DFT results

YScCuNi (space group F-43m), on the lattice of YScIrNi by r2SCAN => average nearest-neighbour interatomic distance 2.854 Å, mean Cu-site bond distance (CN = 8) 2.854 Å
trigonal SrOs₂O₆ (space group P3̄1m), +1.5% biaxial strain in the (0001) plane by r2SCAN => a-axis lattice constant 5.384 Å, unit-cell edge length c 5.022 Å, density 7.428 g/cm³, average nearest-neighbour interatomic distance 2.021 Å, shortest Os nearest-neighbour distance 1.954 Å, distance from Os to its farthest first-shell neighbor 1.954 Å
tetragonal Al₄NP₂Bi (space group P4̄m2) by LDA (remark: without LO-TO splitting) => highest-frequency Γ mode without LO–TO splitting 487 1/cm
monoclinic Hf₂PtSe₃STe₂ (space group Cm), +3% biaxial strain in the (001) plane by rVV10 (remark: doubtful: the gap is so narrow that the bands may be crossed or inverted) => calculated smallest direct gap 0.535 eV
orthorhombic CdBe₃S₃Se (space group Pmm2), +1.5% uniaxial strain along [100] by PBEsol => atomic volume 17.3 Å³ per atom
hexagonal Ti₃Ru₂In₃ (space group P6̄2m) by WC => D(E) averaged from about 0.2 eV below to about 0.2 eV above EF 0.767 states/eV per atom
orthorhombic ordered Al₀.₇₅Ga₀.₂₅P₀.₂₅Sb₀.₇₅ (space group Amm2) by r2SCAN+D3(BJ) => atomic volume 26.6 Å³ per atom
rhombohedral Bi₄Se₂S (space group R3̄m), at 1.5 GPa by r2SCAN+rVV10 => D(E) averaged from about 0.2 eV below to about 0.2 eV above EF 0.083 states/eV per atom
tetragonal Ca₃Al₂O₆ (space group I4/mmm) by vdW-DF2 => calculated smallest direct gap 2.985 eV
tetragonal ordered CsSrSb₀.₅As₀.₅ (space group P4mm) by r2SCAN => ΔEf -1.00 eV per atom
triclinic BaAuO₄ (space group P1̄) by PBEsol (remark: doubtful: it relaxed to a cell whose proportions differ from the given one's by over 8%) => calculated band-gap energy 0.64 eV
cubic MgLaRh₄ (space group F4̄3m) by HSE06 => calculated band-gap energy 0.00 eV
orthorhombic WPdPt (space group Cmcm) by PBEsol => atomic volume 14.8 Å³ per atom
rhombohedral In₆Si₅ (space group R3̄c) by PET-MAD-S 1.6 (machine-learned potential) => c44 27.23 GPa, Poisson's ratio (Hill) 0.296, vL (polycrystal) 4.289 km s⁻¹, polycrystalline transverse sound velocity 2.308 km s⁻¹, Debye temperature from elastic wave velocities 265.9 K
CaZn2As2 (space group P-3m1), -1% biaxial strain in the (0001) plane by PET-OMAD-S (machine-learned potential) => directionally averaged lattice thermal conductivity κL at 300 K 4.220 W/m·K, in-plane (⊥ c) lattice thermal conductivity at 300 K 4.712 W/m·K, lattice contribution to the c-axis thermal conductivity at 300 K 3.234 W/m·K, Tr(κL)/3 at 300 K with zero isotopic mass variance 4.258 W/m·K
hexagonal Ti₄CdC₂P (space group P6̄m2), on the lattice of Ti4InC2P by PBEsol => basal-plane ρe-ph at 300 K 21.16 μΩ·cm, c-axis electron-phonon resistivity at 300 K 124.7 μΩ·cm, electron-phonon coupling constant λ 0.422, electron mean free path at 300 K 4.444 nm
orthorhombic CN (space group Pnnm), -4.5% biaxial strain in the (010) plane, other dimensions held by PET-OMat-S (machine-learned potential) => strain energy per atom 84.50 meV per atom, average in-plane stress (tensile positive) -52.12 GPa
hexagonal Mg₅Li (space group P6̄2m), on the lattice of Mg5Zn by PBEsol => electrical resistivity at 300 K 5.5 μΩ·cm
orthorhombic Ru₂NiPtO₈ (space group Immm), on the lattice of Ru2PdPtO8 by PBEsol => electron spin polarization in an energy window around EF 14.76 %
tetragonal Ta₃Nb₂Rh (space group P4/mmm) by AM05 => ΔEf -0.19 eV per atom
rhombohedral Ga₄Al₃PAs₆ (space group R3m) by PBEsol => lowest ω_opt(Γ) (< 0 if imaginary) 36.05 1/cm
tetragonal ordered Sc₀.₈Ga₀.₂N (space group I4/m) by MS1 => calculated smallest direct gap 1.791 eV
orthorhombic ordered Ti₀.₅Zr₀.₅Ni (space group Amm2), on the lattice of ScZrNi2 by HSE06 => calculated band-gap energy 0.00 eV
orthorhombic ZrSnO₄ (space group Cmmm) by vdW-DF-cx => atomic volume 12.8 Å³ per atom
trigonal MgBeZn₄Te₆ (space group P3m1) by PET-OMat-S (machine-learned potential) (remark: without LO-TO splitting) => highest-frequency Γ mode without LO–TO splitting 459 1/cm
orthorhombic Ga₂Al₂N₃As (space group Cmm2) by mBEEF => ΔEf -0.63 eV per atom
BaCu2SiSe2Te2 (space group C2) by r2SCAN (remark: without LO-TO splitting) => highest-frequency Γ mode without LO–TO splitting 398 1/cm
In3GaP2Sb2 (space group C2/m) by HSE06 => lowest ω_opt(Γ) (< 0 if imaginary) -66.65 1/cm
hexagonal CsNaTe (space group P6̄m2) by PET-OMAD-S (machine-learned potential) => c44 5.23 GPa, Poisson's ratio (Hill) 0.287, vL (polycrystal) 2.454 km s⁻¹, polycrystalline transverse sound velocity 1.340 km s⁻¹, Debye temperature from elastic wave velocities 128.6 K
monoclinic Ru₂Co (space group C2/c) by r2SCAN+rVV10 => D(E) averaged from about 0.2 eV below to about 0.2 eV above EF 0.891 states/eV per atom, electron spin polarization in an energy window around EF -12.93 %, largest single-site spin moment (m_max) 1.659 μ_B
2H-WSe₂ (space group P6₃/mmc), +4.5% shear strain between [1-100] and [11-20] by rev-vdW-DF2 (remark: without LO-TO splitting) => highest-frequency Γ mode without LO–TO splitting 299 1/cm [lab value: unstrained WSe2 (P63/mmc): highest zone-centre phonon = 310 cm⁻¹ (resonant Raman scattering)]
tetragonal K₂InH₅ (space group P4/mmm) by PBEsol => hole eff. mass (directional harmonic avg.) 0.665 m_0, GH 10.35 GPa, isotropic Young's modulus in the Voigt–Reuss–Hill (VRH) scheme 25.90 GPa, c11 33.34 GPa, c12 1.30 GPa